Computed values

iridium, (111)-oriented film, about 11 Å thick, with Ru for the outermost Ir
functional: RPBE
density of states within about 0.2 eV of the Fermi level: 1.189 states/eV per atom

TiIrSi2 (Pmc21), (010) surface, 9.3 Å film
functional: optB88-vdW
work function: 4.98 eV

SiGe (Imm2)
functional: PBE
lattice constant a: 3.971 Å
lattice constant b: 3.974 Å
lattice constant c: 28.01 Å

AsBi2O8V (C2), Cd at the Bi position (site 2 of 2), 1 in 4
functional: PBE
lattice constant a: 7.238 Å
lattice constant b: 11.73 Å
lattice constant c: 5.122 Å
mean distance from the doped site to its 8 nearest neighbours: 2.463 Å
change in volume per atom: -2.393 %

SrPbO3 (Imma)
functional: SevenNet-0 (machine-learned potential)
shear modulus (Hill average): 41.93 GPa
Young's modulus (Hill average): 110.6 GPa
highest zone-centre vibration of the computed cell: 566.9 cm⁻¹
Poisson's ratio (Hill average): 0.319
longitudinal speed of sound in a polycrystal: 4.632 km/s
transverse speed of sound in a polycrystal: 2.388 km/s

PdNiSi2 (Pmn21), (100) surface, 6.8 Å film
functional: r2SCAN
surface energy: 1.64 J/m2

AuSi3Sr (I4mm), Pd at the Au position, under +0.75% of biaxial strain in the (001) plane (on the ordered crystal's own axes), 1 in 9
functional: optB86b-vdW
remark: doubtful: it includes the strain energy of another functional's geometry
substitution energy: -0.79 eV

Ge7SSe5SnTe2 (Pm)
functional: rev-vdW-DF2
hole mass (harmonic mean over directions): 0.414 m_e
energy of mixing from SnGe7Se5Te3 and SnGe7Se5S3 in the Pm structure: 6.937 meV/atom

Al2PSb (R3m), (11-20) surface, 6.2 Å film
functional: PBEsol
work function: 5.13 eV

RhCo (R-3m), (11-20) surface, 6.6 Å film
functional: PBE
mean distance to the nearest neighbour: 2.497 Å
distance between the film's outermost nuclei: 5.177 Å
shortest distance between two atoms: 2.399 Å

lithium gallium diselenide (P-4m2), Cd at the Li position, 1 in 8
functional: PBE
computed widest gap near the Fermi level: 1.158 eV
computed gap between filled and empty levels: 0.000 eV
experimental value: undoped LiGaSe2 (Pna21): band gap = 3.3 eV (powder, diffuse reflectance)

zirconium(IV) oxide (P42/nmc), (100) face, 5.4 Å film
functional: PBE
ionization energy: 4.93 eV

Heusler AlNbRu2, (110) face, 6.5 Å film
functional: r2SCAN+rVV10
work function: 4.61 eV

AsMnS3, two-dimensional crystal
functional: r2SCAN
remark: not the ground state
density of states within about 0.4 eV of the Fermi level: 0.488 states/eV per atom
spin polarisation near the Fermi level: 0.28 %

BiSbSeTe2 (C2/m)
functional: PBE+D3
volume: 32.2 Å³/atom

chalcopyrite magnesium silicon arsenide, (110) face, 12.6 Å film
functional: HSE06@PBE
computed band gap: 1.62 eV
experimental value: bulk MgSiAs2 (I-42d): band gap = 1.83 eV

ordered Cd0.5Zn0.5Te, (11-20)-oriented film, about 9 Å thick ({110} on the underlying cubic axes), with S for the outermost Te
functional: GLLB-SC
computed smallest direct gap: 2.466 eV

Ga3Ru (P42/mnm), (100) face, 9.6 Å film
functional: LDA
mean distance to the nearest neighbour: 2.436 Å
distance between the film's outermost nuclei: 8.027 Å
shortest distance between two atoms: 2.382 Å

Al3GePd2Pt2 (P1)
functional: PBEsol
density: 10.82 g/cm³
mean distance to the nearest neighbour: 2.581 Å
lattice constant a: 4.874 Å
lattice constant b: 4.876 Å
lattice constant c: 4.888 Å
mean distance from Pd to its 7 nearest neighbours: 2.613 Å

wurtzite aluminium nitride, (10-10) face, 10.8 Å film
functional: PBE
electron affinity: 3.01 eV
experimental value: AlN (wurtzite, P63mc): electron affinity = 1.9 eV (298 K)

ordered Hf0.5Ti0.5S2 (P2/m)
functional: HSEsol
remark: doubtful: the step to a band edge, which was taken from another method's bands, may not hold here
computed smallest direct gap: 0.977 eV

strontium zirconium trioxide (Imma)
functional: PBE
energy of formation: -3.30 eV/atom
experimental value: SrZrO3 (Pnma): formation enthalpy = -1767.3 kJ/mol (298 K)

Hg2SSe (P3m1), P substituting for Se (site 2 of 3), 1 in 9
functional: PBE
substitution energy: 1.27 eV

nickel tungsten oxide (P2/c), (001) face, 9.8 Å film
functional: HSE06
electron affinity: 4.63 eV